DFT results

* Ag7Sn (space group Fm-3m), +1.5% biaxial strain in the (111) plane: DFT (PBEsol) (remark: without LO-TO splitting) maximum zone-center phonon frequency (no LO-TO splitting) 171 cm^-1
* CuCd2GaS4 (space group I-4), on the lattice of CuHg2GaS4: DFT (PBEsol) (remark: without LO-TO splitting) maximum zone-center phonon frequency (no LO-TO splitting) 335 cm^-1
* tetragonal CoW2Ta2 (space group I4/mmm): DFT (r2SCAN) (remark: not the ground state; without LO-TO splitting) maximum zone-center phonon frequency (no LO-TO splitting) 214 cm^-1
* hexagonal AgF (space group P6_3/mmc): WC (remark: without LO-TO splitting) maximum zone-center phonon frequency (no LO-TO splitting) 345 cm^-1
* monoclinic Cd3PClI2 (space group Pm): DFT (r2SCAN) (remark: without LO-TO splitting) maximum zone-center phonon frequency (no LO-TO splitting) 339 cm^-1
* V5Cr (space group P4/mmm), on the lattice of Ta5Cr: DFT (PBEsol) (remark: doubtful; without LO-TO splitting) maximum zone-center phonon frequency (no LO-TO splitting) 158 cm^-1
* tetragonal MnLa3Sb (space group P4mm): HISS (remark: without LO-TO splitting) maximum zone-center phonon frequency (no LO-TO splitting) 349 cm^-1
* NbCr2C2N (space group Amm2): PET-OMat-S (machine-learned potential) (remark: without LO-TO splitting) maximum zone-center phonon frequency (no LO-TO splitting) 651 cm^-1
* Al3PAsSb (space group Cm), +2.25% shear strain between [010] and [001]: DFT (PBEsol) (remark: without LO-TO splitting) maximum zone-center phonon frequency (no LO-TO splitting) 415 cm^-1
* monoclinic Sn4SSeTe2 (space group Pm): r2SCAN+rVV10 (remark: without LO-TO splitting) maximum zone-center phonon frequency (no LO-TO splitting) 263 cm^-1
* chromatite (CrCaO4): DFT (PBEsol) (remark: without LO-TO splitting) maximum zone-center phonon frequency (no LO-TO splitting) 942 cm^-1
* monoclinic Al6InSb3As4 (space group C2/m), at 8 GPa: DFT (r2SCAN) (remark: without LO-TO splitting) maximum zone-center phonon frequency (no LO-TO splitting) 309 cm^-1
* rhombohedral ZnSi (space group R-3m): MACE-MPA-0 (machine-learned potential) (remark: without LO-TO splitting) maximum zone-center phonon frequency (no LO-TO splitting) 159 cm^-1
* rhombohedral ZrCaN2 (space group R-3m), at 4.5 GPa: DFT (r2SCAN) (remark: without LO-TO splitting) maximum zone-center phonon frequency (no LO-TO splitting) 631 cm^-1
* cubic Sc2C (space group Fd-3m): PET-OMAD-S (machine-learned potential) (remark: without LO-TO splitting) maximum zone-center phonon frequency (no LO-TO splitting) 567 cm^-1
* Ag2ZnSnS4 (space group I-42m), +1% biaxial strain in the (001) plane: DFT (PBEsol) (remark: without LO-TO splitting) maximum zone-center phonon frequency (no LO-TO splitting) 324 cm^-1
* zinc-blende HgSe (space group F-43m), +2% biaxial strain in the (110) plane: Stillinger-Weber (force field) (remark: without LO-TO splitting) maximum zone-center phonon frequency (no LO-TO splitting) 213 cm^-1; vs experiment: unstrained HgSe (F-43m): highest zone-centre phonon = 132 cm⁻¹ (far-infrared reflectivity)
* ZrTiMo2N4 (space group Pmmm): SevenNet-l3i5 (machine-learned potential) (remark: without LO-TO splitting) maximum zone-center phonon frequency (no LO-TO splitting) 513 cm^-1
* Ti3Ag (space group Pm-3n): hybrid DFT (HSE06) (remark: without LO-TO splitting) maximum zone-center phonon frequency (no LO-TO splitting) 309 cm^-1
* hexagonal GaPtTa (space group P6_3/mmc): DFT (PBEsol) (remark: without LO-TO splitting) maximum zone-center phonon frequency (no LO-TO splitting) 237 cm^-1
* MoPt2-type VPt2 (space group Immm), -2.25% biaxial strain in the (010) plane: MEAM (force field) (remark: without LO-TO splitting) maximum zone-center phonon frequency (no LO-TO splitting) 285 cm^-1
* tetragonal GaK2H5 (space group P4/mmm): hybrid DFT (HSE06) (remark: without LO-TO splitting) maximum zone-center phonon frequency (no LO-TO splitting) 1476 cm^-1
* MgSiO3 post-perovskite, +2.25% shear strain between [010] and [100]: HISS (remark: without LO-TO splitting) maximum zone-center phonon frequency (no LO-TO splitting) 867 cm^-1; vs experiment: unstrained MgSiO3 (R-3): highest zone-centre phonon = 802 cm⁻¹ (powder, 293 K, Raman spectroscopy)
* monoclinic Sn2CdPbSe4 (space group C2/m), +3% biaxial strain in the (010) plane: DFT (PBEsol) (remark: without LO-TO splitting) maximum zone-center phonon frequency (no LO-TO splitting) 148 cm^-1